Calculated properties

formula; space group; system; theory; remark; result; experiment
TiSSe; No. 164; in the HfSSe lattice; r2SCAN+rVV10; -; density of states within about 0.2 eV of the Fermi level 0.193 states/eV per atom; -
Hf3S4Se2; P3m1; -; LDA (VWN); -; hole mass (harmonic mean over directions) 0.278 m_e; -
Sr2TiNbO6; No. 87; (001) biaxial strain, ε = +1.5%; PBEsol; -; strain normal to the (001) plane -0.876 %; -
RbZn4As3; No. 123; +1.6% strain along [110], no Poisson relaxation; CHGNet 0.3.0+D3(BJ) (machine-learned potential); -; "energy relative to the unstrained cell 0.835 meV/atom; uniaxial stress, positive in tension 0.694 GPa"; -
CrB-type YGe; -; -; PBE; -; formation energy -0.91 eV per atom; -
Al3Ta3N8; No. 6; (001) biaxial strain, ε = -0.75%; PBEsol; -; electron effective mass 0.92 electron masses; -
PtNi2Cu4; No. 160; [0001] axis strained uniaxially by +2%; PBE; -; mean transverse strain -0.438 %; -
InGa2N3; No. 186; +3% strain along [11-20], no Poisson relaxation; LDA; -; theoretical band gap 0.48 eV; -
InGaSeTe; No. 160; -; PBE+D3(BJ); doubtful; "elastic constant C44 12.56 GPa; Poisson's ratio (Hill average) 0.243"; -
bcc In; -; -; rev-vdW-DF2; -; volume 27.6 Å³ per atom; In (I4/mmm): volume = 25.49 Å³/atom (diffraction)
CoCuAg2; No. 123; -; PBEsol; -; volume 13.9 Å³ per atom; -
Bi2S3; R-3m; -0.75% biaxial strain in the (0001) plane; GW (G0W0 from PBE); -; theoretical band gap 1.14 eV; unstrained Bi2S3 (Pnma): band gap = 1.3 eV (298 K)
TiZrO4; Cmmm; -; LDA; doubtful: it includes the strain energy of another functional's geometry; formation energy -3.55 eV per atom; TiZrO4 (Pbcn): formation enthalpy = -2024.1 kJ/mol (298 K)
Li2PdO2; No. 71; [010] axis strained uniaxially by -1.5%; PBEsol; -; "lattice constant a 2.991 Å; lattice constant b 3.720 Å; lattice constant c 9.121 Å; density 4.985 g/cm³; mean distance to the nearest neighbour 1.933 Å; shortest distance from Li to its first shell of neighbours 1.909 Å"; "Li2PdO2 (Immm): a = 2.975, b = 3.74, c = 9.354 Å (diffraction, on the paper's own axes); unstrained Li2PdO2 (Li2CuO2 type, Immm): density = 4.85 g/cm³ (single crystal, X-ray density, single-crystal X-ray diffraction)"
hexagonal GeSb4Te7; No. 164; biaxially strained by +2% in the (0001) plane, cell otherwise fixed; rVV10; -; mean in-plane stress, positive in tension 1.716 GPa; -
Zn7S6Se; No. 44; -; r2SCAN; -; theoretical band gap 2.39 eV; -
In2GaSb3; No. 156; -; PBE; -; "shear modulus (Hill average) 20.32 GPa; Young's modulus (Hill average) 51.83 GPa; elastic constant C11 68.21 GPa; elastic constant C12 25.30 GPa; elastic constant C13 21.41 GPa; elastic constant C33 73.64 GPa"; -
rocksalt YS; No. 225; -; PBEsol; -; volume 20.3 Å³ per atom; volume = 20.65 Å³/atom (diffraction)
Pb3CGe2; No. 156; -; LDA; -; volume 25.1 Å³ per atom; -
Hf4C3Si; No. 194; -; r2SCAN+SOC; doubtful; density of states within about 0.4 eV of the Fermi level 0.186 states/eV per atom; -
Co2LaTaN4; No. 119; pressurized to 6 GPa; TPSS; -; magnetic moment 0.48 μB per atom; -
Sc2GaAlSe6; R3; -; MACE-MPA-0 (machine-learned potential); -; bulk modulus 47 GPa; -
HfTi2TaSi4; No. 47; -; r2SCAN; -; density of states within about 0.2 eV of the Fermi level 0.529 states/eV per atom; -
PdMg; No. 123; -; WC; -; volume 15.6 Å³ per atom; PdMg (Pm-3m): volume = 15.19 Å³/atom (diffraction)
BiIn2GaO6; No. 146; -; PBE; -; electron effective mass 1.07 electron masses; -
HfZrS4; P2/m; +2.25% shear strain between [010] and [100]; PBE+D3(BJ); -; lowest optical phonon at the zone centre (negative if imaginary) 64.19 cm⁻¹; -
Li4SnH4; I4/m; on the lattice of Li4VH4; PBEsol; -; density of states within about 0.2 eV of the Fermi level 0.168 states/eV per atom; -
EuAg4Cd8; No. 139; -; PBE+U; -; theoretical gap between filled and empty bands at the mesh's k-points, which can be wider than the band gap (0 if under 0.1 eV) 0.00 eV; -
VCuBr2F; No. 10; -; r2SCAN; -; volume 20.5 Å³ per atom; -
Ba2N; No. 166; -; rev-vdW-DF2; -; "density of states within about 0.2 eV of the Fermi level 0.616 states/eV per atom; mean Fermi velocity 2.809 10⁵ m/s"; -
WRuIrCo; Pmmm; -1.5% uniaxial strain along [100]; PBEsol; -; "lattice constant a 3.655 Å; lattice constant b 3.756 Å; lattice constant c 3.835 Å; density 16.91 g/cm³; mean distance to the nearest neighbour 2.620 Å; shortest distance from Ir to its first shell of neighbours 2.620 Å"; -
W2MoSi6; C2/m; +1.5% biaxial strain in the (001) plane, other dimensions held; PBEsol; -; "mean distance to the nearest neighbour 2.614 Å; shortest distance from Mo to its first shell of neighbours 2.619 Å; longest distance from Mo to its first shell of neighbours 2.659 Å"; -